DFT results

Compound & Symmetry & System & experiment & Theory & Remark & Result \\
\hline
Ag₃Cu₂ intermetallic & P4/mmm & (110)-oriented surface, 8.0 Å film & - & HSE06 hybrid DFT & - & theoretical E_gap 0.00 eV \\
HfTiCu intermetallic & I4mm & (110)-oriented surface, 10.7 Å film & - & r2SCAN+D3(BJ)+SOC & - & density of states within about 0.2 eV of the Fermi energy 1.010 states/eV per atom \\
titanium rhodium arsenide (TiRhAs) & P6̄2m & - & TiRhAs (Pnma): volume 14.88 Å³/atom (diffraction) & PET-OMAD-S (machine-learned potential) & - & atomic volume 14.8 Å3/atom \\
W2Mo5 & I4/mmm & - & - & DFT (PBEsol) & - & density of states within about 0.4 eV of the Fermi energy 0.589 states/eV per atom \\
La₃NOS₂ & C2/m & (100)-oriented surface, 7.8 Å film & - & HSE06 hybrid DFT & - & surface formation energy 1.26 J m-2 \\
Y₃Ag₂In intermetallic & P4/mmm & (110)-oriented surface, 5.1 Å film & - & DFT (PBEsol) & - & density of states within about 0.2 eV of the Fermi energy 1.386 states/eV per atom \\
Hf₅Ru₄Zn intermetallic & P4/mmm & (101)-oriented surface, 12.6 Å film & - & r2SCAN+SOC & - & vacuum work function 3.79 eV \\
zinc oxide (ZnO) & R3m & neutral V_{O} (site 1 of 3), 24-atom cell & undoped ZnO (phase not stated): band gap 3.2 eV (near room temperature) & HSE06 hybrid DFT & - & theoretical maximum bandgap in the neighbourhood of the Fermi energy 2.482 eV; theoretical gap between the highest occupied and lowest unoccupied levels 2.482 eV \\
Rb2SrSnTe4 & I-42m & (001) surface, 11.9 Å film & - & HSE12s & - & theoretical E_gap 1.57 eV \\
Li₄Y₃LuPt₄Ge₄ & P4̄3m & - & - & vdW-DF2 & doubtful: it includes the strain energy of another functional's geometry & enthalpy of formation -0.71 eV/atom \\
YO2 & C2/m & (010) surface, 9.3 Å film & - & LAK & - & IP 4.16 eV \\
β-zirconium monosilicide & - & (100)-oriented surface, 5.6 Å film & - & r2SCAN+D3(BJ)-ATM & - & density of states within about 0.2 eV of the Fermi energy 0.668 states/eV per atom \\